DFT results

Task: estimate the PET-OMAD-S (machine-learned potential) result for magnesium mercury zinc sulfide (Mg3HgZn2S6) (space group #8).
Answer: mean atomic volume 21.8 A^3/atom

Task: estimate the AM05 result for intermetallic Mn3Fe2Pd (space group #156) (remark: not the ground state).
Answer: total magnetic moment per atom 2.68 μB/atom

Q: What does r²SCAN give for tungsten phosphide (space group #141)?
A: The formation energy per atom is 0.00 eV/atom.

Task: estimate the r²SCAN-L result for intermetallic Co2AuCu2In (space group #156) (at p = 16 GPa).
Answer: density of states within about 0.2 eV of the Fermi energy 0.714 states/eV per atom, spin polarization near the Fermi level -46.58 % and largest atomic spin magnetic moment 1.098 Bohr magnetons

Q: What does SCAN+rVV10 give for intermetallic V2W2Mo3 (space group #12)?
A: The calculated band gap Eg is 0.00 eV.

Q: What does PBEsol give for BaK2GeSSe3 (space group #1)?
A: The mean atomic volume is 29.0 A^3/atom.

Task: estimate the r²SCAN+D3(BJ) result for C7H7FN2S (space group #2) (at p = 2 GPa).
Answer: calculated band gap Eg 3.33 eV

Q: What does HSE06+D3(BJ) give for C20H10N2 (space group #2)?
A: The effective mass of electrons is 3.18 m₀.

Q: What does r²SCAN give for La5As4Bi (space group #139)?
A: The formation energy per atom is -1.71 eV/atom.

Q: What does PET-OMAD-S (machine-learned potential) give for intermetallic Ag7Mg (space group #69)?
A: The formation energy per atom is -0.08 eV/atom.

When TaGe2 (P6222) is measured, the volume is 15.79 Å³/atom (diffraction).
Q: What does MS1 give for C40 tantalum digermanide?
A: The mean atomic volume is 15.7 A^3/atom.

Q: What does PBEsol give for gallium aluminum nitride (Ga5AlN6) (space group #25)?
A: The B0 is 190 GPa.

Measurements on unstrained CuAlS2 (chalcopyrite, I-42d) find a refractive index of 2.4.
Task: estimate the DD-PBE0 result for chalcopyrite copper aluminum disulfide ((110) plane strained biaxially by +2%).
Answer: onset energy of strong light absorption (abs. coeff. 10/μm) 3.925 eV, R at 589 nm 18.28 %, 589 nm refractive index 2.494, Im(ñ) at 589 nm 0.000, 193 nm refractive index 2.400 and Im(ñ) at 193 nm 0.880

Q: What does r²SCAN give for ordered Zn0.4Cd0.6S0.6Se0.4 (space group #160)?
A: The orientationally averaged effective hole mass (harmonic average) is 0.386 m₀.

Task: estimate the r²SCAN+D4 result for C6H5FN2 (space group #2) (at p = 3 GPa) (remark: doubtful).
Answer: orientationally averaged effective hole mass (harmonic average) 4.142 m₀

Q: What does optB88-vdW give for ordered In0.5Ga0.5P0.75As0.25 (space group #6) ((001) plane strained biaxially by -0.75%)?
A: The E_strain is 1.091 meV/atom and the average in-plane stress (σxx + σyy)/2 (tensile > 0) is -0.961 GPa.

Q: What does r²SCAN give for intermetallic Ti4Mo3 (space group #8) ((010) in-plane biaxial strain of +2%, no out-of-plane cell relaxation)?
A: The density of states within about 0.2 eV of the Fermi energy is 1.107 states/eV per atom, the E_strain is 13.73 meV/atom and the average in-plane stress (σxx + σyy)/2 (tensile > 0) is 6.486 GPa.

Q: What does rev-vdW-DF2 give for intermetallic WPd2Au (space group #166)?
A: The density of states within about 0.2 eV of the Fermi energy is 0.817 states/eV per atom and the Fermi velocity averaged over the Fermi surface is 4.651 10⁵ m/s.

Q: What does PET-OMat-S (machine-learned potential) give for Hf2NiCu3AlGa (space group P3m1) (+2.25% biaxial strain in the (0001) plane)?
A: The E_strain is 11.95 meV/atom and the average in-plane stress (σxx + σyy)/2 (tensile > 0) is 5.567 GPa.

Q: What does r²SCAN+D3(BJ) give for zirconium triselenide (space group #63) ((010) plane strained biaxially by -3%)?
A: The density of states within about 0.2 eV of the Fermi energy is 0.059 states/eV per atom, the E_strain is 19.49 meV/atom and the average in-plane stress (σxx + σyy)/2 (tensile > 0) is -4.274 GPa.

Q: What does TM give for lanthanum aluminum oxide (LaAlO) (space group #129)?
A: The formation energy per atom is -1.90 eV/atom.

Task: estimate the PBEsol result for zirconium iron boride (ZrFe2B4) (space group #71).
Answer: density of states within about 0.2 eV of the Fermi energy 0.642 states/eV per atom, spin polarization near the Fermi level -61.08 % and largest atomic spin magnetic moment 1.189 Bohr magnetons

Q: What does vdW-DF-C09 give for calcium platinum sulfide (CaPtS3) (space group #194) (remark: doubtful: it includes the strain energy of another functional's geometry)?
A: The formation energy per atom is -0.96 eV/atom.

In experiments on SrAl2O4 (P21), the refractive index is 1.663 (at 589 nm, greatest principal value).
Q: What does PBEsol give for SrAl2O4 (space group P21)?
A: The onset energy of strong light absorption (abs. coeff. 10/μm) is 5.624 eV, the R at 589 nm is 7.701 %, the 589 nm refractive index is 1.768, the Im(ñ) at 589 nm is 0.000, the 193 nm refractive index is 2.193 and the Im(ñ) at 193 nm is 0.264.